DFT results

zinc-blende SnGe, +1.6% biaxial strain parallel to (001)
functional: GGA-PBE
mean atomic volume: 30.4 Å^3/atom

delafossite CuGaO2 (space group R-3m), at 2.5 GPa
functional: PET-OMAD-S (machine-learned potential)
mean atomic volume: 10.7 Å^3/atom
experimental value: CuGaO2 (R-3m) at ambient pressure: volume = 11.32 Å³/atom (diffraction)

iodargyrite (AgI)
functional: GGA-PBEsol
mean atomic volume: 33.5 Å^3/atom
experimental value: volume = 34.03 Å³/atom (diffraction)

TlNaO2 (space group R-3m)
functional: r²SCAN
mean atomic volume: 13.4 Å^3/atom

AuScGe (space group P6_3mc), P = 2.5 GPa
functional: PET-OMat-S (machine-learned potential)
mean atomic volume: 18.6 Å^3/atom
experimental value: AuScGe (P63mc) at ambient pressure: volume = 18.34 Å³/atom (diffraction)

α-Sn, uniaxially strained by +2% along [111]
functional: r²SCAN
mean atomic volume: 35.8 Å^3/atom
experimental value: unstrained Sn (Fd-3m): volume = 34.19 Å³/atom (diffraction)

Al2Ir (space group P4/mmm)
functional: GGA-PBEsol
mean atomic volume: 16.9 Å^3/atom

MgZnO2 (space group I-42d)
functional: SevenNet-0 (machine-learned potential)
mean atomic volume: 12.4 Å^3/atom

Al2NbTi (space group I4/mmm)
functional: GGA-PBEsol
mean atomic volume: 16.0 Å^3/atom

PdK2C2 (space group P-3m1)
functional: GGA-PBEsol
mean atomic volume: 23.5 Å^3/atom

LiBeAs (space group P4/nmm)
functional: GGA-PBEsol
mean atomic volume: 14.3 Å^3/atom
experimental value: volume = 14.57 Å³/atom (diffraction)

GaIn2P3 (space group P3m1)
functional: DFT-LDA
mean atomic volume: 23.0 Å^3/atom

D022 Al3Ta (space group I4/mmm)
functional: GGA-PBEsol
mean atomic volume: 15.6 Å^3/atom
experimental value: volume = 15.75 Å³/atom (293 K, diffraction)

fcc La, -1% biaxial strain parallel to (001)
functional: CHGNet 0.3.0 (machine-learned potential)
mean atomic volume: 37.7 Å^3/atom
experimental value: unstrained La (Fm-3m): volume = 37.30 Å³/atom (diffraction)

antifluorite Na2S (space group Fm-3m), -1.5% biaxial strain in the (110) plane
functional: DFT-LDA
mean atomic volume: 21.4 Å^3/atom
experimental value: unstrained Na2S (Fm-3m): volume = 23.39 Å³/atom (diffraction)

Nb2TiC3 (space group P-3m1)
functional: GGA-PBE
mean atomic volume: 11.0 Å^3/atom